Computed values

Hf2Si3C5 (space group Imm2) by PET-OMat-S (machine-learned potential) → heat of formation -0.15 eV per atom
intermetallic NiSc (space group Cmcm) by r2SCAN meta-GGA → heat of formation -0.46 eV per atom; vs measured: NiSc (Pm-3m): formation enthalpy = -89.3 kJ/mol (give or take 0.024, by direct synthesis calorimetry)
RbTaSBr4 (space group C2) by PET-OMat-S+D3(BJ) (machine-learned potential) → heat of formation -1.41 eV per atom
SbSeI (space group P63mc) by HSE06+D3(BJ) → heat of formation -0.46 eV per atom; vs measured: SbSeI (Pnma): formation enthalpy = -22.3 kcal/mol (vapour pressure measurement)
NbSe4 (niobium selenide) (space group P4/mcc) by SCAN (remark: doubtful: it includes the strain energy of another functional's geometry) → heat of formation -0.58 eV per atom
Pb5Si3 (lead silicide) (space group Amm2) by r²SCAN+SOC → heat of formation 0.34 eV per atom
Mg2CdZnSe4 (magnesium cadmium zinc selenide) (space group I-42m) by PET-OMAD-S (machine-learned potential) → heat of formation -0.91 eV per atom
Zn2TiO4 (zinc titanium oxide) (space group P-3m1) by r²SCAN+rVV10 → heat of formation -2.24 eV per atom; vs measured: Zn2TiO4 (spinel, Fd-3m): formation enthalpy = -1652.1 kJ/mol, or -2.4461 eV/atom (298.15 K)
intermetallic Mg2AuZn3 (space group R-3m) by PET-OMat-S (machine-learned potential) → heat of formation -0.28 eV per atom
NbPt2S3Se3 (space group Cm) by HSE06+D3(BJ) → heat of formation -0.59 eV per atom
BaCa3Ir2Ag2N2 (space group Fmmm) by HSE06 hybrid DFT → heat of formation -0.48 eV per atom
Pb2CdSSe2 (space group P-3m1) by TM → heat of formation -0.55 eV per atom
CsK2Ag2H5 (cesium potassium silver hydride) (space group C2/m) by HSE06 hybrid DFT → heat of formation 0.11 eV per atom
La2Pd2GeAs (space group P-6m2) by HSE06 hybrid DFT → heat of formation -1.30 eV per atom
intermetallic Sc3Au2Zn3 (space group P-62m) by PET-OMAD-S (machine-learned potential) → heat of formation -0.53 eV per atom
A15 Mo3Si by GGA-PBEsol → heat of formation -0.37 eV per atom; vs measured: formation enthalpy = -125.2 kJ/mol (single crystal, 298 K)
RbCdIrIBr3Cl2 (space group P1) by GGA-PBEsol → heat of formation -0.97 eV per atom
KAlTe2 (space group C2/c) by r2SCAN meta-GGA → heat of formation -0.95 eV per atom
CaCu2GeSi (space group I4mm) by r²SCAN+D3(BJ)-ATM → heat of formation -0.44 eV per atom
Cu3Te2 (copper telluride) (space group P4mm) by optB88-vdW → heat of formation -0.02 eV per atom
Hf2NbSe2Te4 (space group P3m1) by r²SCAN+D3(BJ) → heat of formation -0.99 eV per atom
ordered ZnSe0.25Te0.75 (space group P4/mmm) by GGA-PBEsol → heat of formation -0.20 eV per atom
intermetallic Ir4Pd2InGa5 (space group I4/mmm) by GGA-PBEsol → heat of formation -0.40 eV per atom
Mg3GeS4 (space group I-42m) by r²SCAN+rVV10 → heat of formation -1.22 eV per atom
EuB2 (europium boride) (space group I4/mmm) by PET-OMat-S (machine-learned potential) (remark: not the ground state) → heat of formation 0.84 eV per atom
Sc2P (scandium phosphide) (space group P4/nmm) by r2SCAN meta-GGA → heat of formation -1.18 eV per atom
Pb4SSeTe2 (space group Pm) by r²SCAN+rVV10 → heat of formation -0.55 eV per atom
AgRhF4 (silver rhodium fluoride) (space group Cmmm) by rVV10 → heat of formation -1.44 eV per atom
LiNbO3-type ZnGeO3 (space group R3c) by rev-vdW-DF2 → heat of formation -1.68 eV per atom
WMo3S6Te2 (space group P3m1) by optB86b-vdW (remark: doubtful: it includes the strain energy of another functional's geometry) → heat of formation -0.77 eV per atom
BeZnSe2 (beryllium zinc selenide) (space group Pmc21) by PET-OMAD-S+D3(BJ) (machine-learned potential) → heat of formation -0.67 eV per atom
MgYAu2Zn2 (space group P-3m1) by AM05 → heat of formation -0.55 eV per atom